First-principles data

| compound | space group | expt. | functional | result |
|---|---|---|---|---|
| monoclinic Sc$_{3}$BrCl$_{7}$ | Cm, No. 8 | - | r²SCAN+rVV10 | mean atomic volume 25.2 Å^3/atom |
| tetragonal Rb$_{2}$PuTa$_{2}$O$_{7}$ | I4/mmm, No. 139 | - | r²SCAN+U | colour parameter L* 36; colour parameter a* -3; b* (CIELAB color) -4; CIELAB chroma C* 5 |
| CuHg3S4 | Pmn21 | - | DFT (r2SCAN) | maximum ρλ over the transport axes 41.5 ×10⁻¹⁶ Ω m² |
| trigonal lithium hexafluorostannate (Li$_{2}$SnF$_{6}$) | P-31m, No. 162 | - | DFT (r2SCAN) | effective mass of electrons 0.82 m₀ |
| triclinic PtH$_{2}$Br$_{4}$ | P-1, No. 2 | - | r²SCAN+rVV10 | H-site V$_{zz}$ 0.48 ×10²¹ V/m²; electric field gradient asymmetry η at the hydrogen nucleus 0.08; modulus of the hydrogen nuclear quadrupole coupling e²Qq/h 0.033 MHz; highest H NQR frequency 0.026 MHz |
| rhombohedral CeCr$_{3}$(BO$_{3}$)$_{4}$ | R32, No. 155 | - | hybrid DFT (HSE06) | calculated electronic band gap 3.54 eV |
| Sc6Ge2As3Te | C2/m | - | DFT (r2SCAN) | absorption cross section per particle volume (C$_{abs}$/V) for a small sphere immersed in water, 400 to 700 nm 13 μm²/μm³; absorption cross section per particle volume (C$_{abs}$/V) for a small sphere immersed in water, 700 to 1350 nm 7.6 μm²/μm³ |
| LaNi3PdGa | P2/m | - | DFT (r2SCAN) | bulk modulus B 136 GPa |
| tetragonal Cs$_{2}$CuAuBr$_{2}$Cl$_{4}$ | I4/mmm, No. 139 | - | r²SCAN+rVV10 shifted to the HSE06 gap | photon energy hν at the 10 per micron onset of direct absorption 0.98 eV; α at 589 nm (direct transitions only) 34 per μm; theoretical maximum power conversion efficiency of a 0.5 μm thick solar cell from direct absorption 28.0 % |
| triclinic Bi$_{3}$MgZn$_{2}$O$_{8}$ | P-1, No. 2 | - | DFT (r2SCAN) | DOS at E$_{F}$ 0.20 per eV per atom |
| orthorhombic Sr$_{3}$Cu$_{2}$Si$_{3}$ | Cmcm, No. 63 | - | DFT (r2SCAN) | real part of the dielectric function at 633 nm 2.8; ε″(633 nm) 14 |
| orthorhombic BaYCuTeS$_{2}$ | Cmcm, No. 63 | - | r²SCAN+rVV10 | average Bader volume of Ba 27.7 Å3; average Bader volume of Y 14.9 Å3; average Bader volume of Cu 14.2 Å3; average Bader volume of Te 39.6 Å3; average Bader volume of S 32.4 Å3 |
| monoclinic Ca$_{2}$GaSnN | P2$_{1}$/m, No. 11 | - | DFT (r2SCAN) | Ga-site V$_{zz}$ 17.2 ×10²¹ V/m²; electric field gradient asymmetry η at the gallium nucleus 0.44; modulus of the gallium nuclear quadrupole coupling e²Qq/h 71.1 MHz; highest Ga NQR frequency 36.6 MHz; Sn-site V$_{zz}$ 4.06 ×10²¹ V/m²; electric field gradient asymmetry η at the tin nucleus 0.85 |
| rhombohedral AgAsSe$_{2}$ | R-3m, No. 166 | - | DFT (r2SCAN) | bulk modulus B 71 GPa |
| trigonal TlSnVBr$_{6}$ | P312, No. 149 | - | r²SCAN+U+rVV10 | net magnetic moment μ 0.00 μB/atom |
| monoclinic CaAgP | P2$_{1}$/m, No. 11 | CaAgP (P-62m): volume 19.93 Å³/atom (diffraction) | DFT (r2SCAN) | mean atomic volume 19.9 Å^3/atom |